{"compound": "HfMoC2", "space_group": "P-3m1", "method": "PBE", "DOS within ~0.4 eV of E_F [states/eV per atom]": 0.410}
{"compound": "cuprite Cu2O", "system": "(111) facet, 4.8 Å thick film", "experiment": "Cu2O (Pn-3m): electron affinity = 3.1 eV (approximate value)", "method": "r2SCAN", "EA [eV]": 4.3}
{"compound": "alpha-quartz SiO2", "system": "(0001) facet, 5.5 Å thick film", "experiment": "SiO2 (quartz, P3121): mean surface energy = 0.78 J/m² (powder)", "method": "PBE", "surface energy γ [J/m^2]": 2.2}
{"compound": "orthorhombic TiSi3C4", "space_group": "Pmm2", "system": "neutral V_{Ti}, relative to the pure elements, supercell of 32 atoms", "method": "PBE", "remark": "doubtful: it includes the strain energy of another functional's geometry", "formation enthalpy [eV]": 6.2}
{"compound": "cubic Fe", "space_group": "Fm-3m", "experiment": "Fe (Im-3m): volume = 11.77 Å³/atom (300 K, diffraction)", "method": "PW91", "remark": "doubtful", "average volume per atom [Å³ per atom]": 10}
{"compound": "rhombohedral Sr2F3Cl", "space_group": "R3m", "system": "(11-20) facet, 8.3 Å thick film", "method": "PBE", "surface energy γ [J/m^2]": 0.4}
{"compound": "Janus PtSSe", "space_group": "P3m1", "system": "Cl_{S}, 16.7% Cl substitution", "method": "PBE+D3(BJ)", "remark": "doubtful", "DOS within ~0.4 eV of E_F [states/eV per atom]": 0.279}
{"compound": "Hg6Si2O7", "space_group": "C2/m", "system": "Ga substituting for Si, 1 in 4", "method": "PBEsol", "substitution energy E_sub [eV]": 4.7}
{"compound": "tetragonal Ni5Li4Ga intermetallic", "space_group": "P4/m", "system": "(110) facet, 8.8 Å thick film", "method": "PBE", "WF [eV]": 3.5}
{"compound": "Li3MnO2F2", "space_group": "Cmmm", "system": "Pt substituting for Mn, 1 in 4", "method": "PBEsol", "a [angstrom]": 5.653, "lattice parameter b [angstrom]": 9.082, "cell parameter along the c axis [angstrom]": 2.796, "average distance from the dopant site to its 4 nearest neighbors [angstrom]": 1.998, "atomic volume change ΔΩ/Ω_0 [%]": 3.792}
{"compound": "trigonal thallium gallium sulfide (TlGaS2)", "space_group": "P3m1", "system": "nanosheet, 1-layer", "method": "PBE+D3(BJ)", "ΔE_f [eV/atom]": -0.3}
{"compound": "titanium nitride (TiN)", "method": "PBE", "DOS within ~0.4 eV of E_F [states/eV per atom]": 0.420, "highest zone-center phonon frequency of the computed cell [cm^-1]": 539.6}